Computed values

WMoS$_{4}$ (tungsten molybdenum sulfide) (P$\bar{6}$m2) / DFT-r2SCAN / calculated widest DOS gap near the Fermi level E$_{F}$ 0.916 eV / calculated gap between the highest occupied and lowest unoccupied levels 0.916 eV [expt.: WMoS4 (alloy, P63/mmc): band gap = 1.4 eV (photoluminescence at ambient conditions)]
SnGeSiN$_{4}$ (Cc), neutral interstitial lithium atom, 28-site supercell / DFT-PBEsol / maximum displacement of a host atom from its unrelaxed position 0.208 Å
intermetallic LiIrGa$_{2}$ (I4/mmm), neutral iridium vacancy defect, biaxially strained by +1.5% in the (001) plane, cell of 32 atoms / SCAN / average DOS within approximately ±0.4 eV of the Fermi level 0.381 states/eV per atom
Sr$_{2}$ZrTiO$_{6}$ (strontium zirconium titanium oxide) (I4/m) / PET-MAD-S 1.6 (machine-learned potential) / volume per atom 12.9 Å3/atom
(10$\bar{1}$0) Cd$_{3}$SSe$_{2}$ surface (P$\bar{3}$m1), 3.4 Å slab / optB88-vdW (remark: doubtful: it includes the strain energy of another functional's geometry) / γ$_{surf}$ 0.50 J m-2
LaSH (P4/nmm), (100) surface, 12.2 Å film / DFT-PBE / valence band maximum below the vacuum level 3.81 eV
HfZrTi$_{3}$N$_{5}$ (hafnium zirconium titanium nitride) (Imm2) / DFT-PBEsol / formation enthalpy -1.92 eV per atom
Ge$_{2}$BiSbTe$_{5}$ (P1), neutral bismuth interstitial, 36-atom supercell, referenced to the pure elements / PET-OMat-S (machine-learned potential) / defect formation enthalpy ΔH$_{f}$ 0.28 eV
Al$_{5}$P$_{2}$As$_{3}$ (R3m), lead dopant on an aluminum site (site 3 of 5), site fraction 1/15 / PBEsol0 / calculated widest DOS gap near the Fermi level E$_{F}$ 0.836 eV / net spin magnetic moment per cell 1 μB / largest atomic spin magnetic moment 0.093 μB
intermetallic La$_{2}$Mg$_{5}$Cd$_{3}$ (C222) / PBEsol+D3(BJ) (remark: doubtful: it includes the strain energy of another functional's geometry) / formation enthalpy -0.06 eV per atom
intermetallic NaLiAg$_{6}$ (C2/m), neutral sodium vacancy defect, 32-site supercell / DFT-PBEsol / average DOS within approximately ±0.4 eV of the Fermi level 0.265 states/eV per atom
SrAg$_{2}$ZrTe$_{4}$ (strontium silver zirconium telluride) (Cmm2), calcium dopant on a silver site, site fraction 1/8 / MACE-MPA-0 (machine-learned potential) / substitution energy -2.90 eV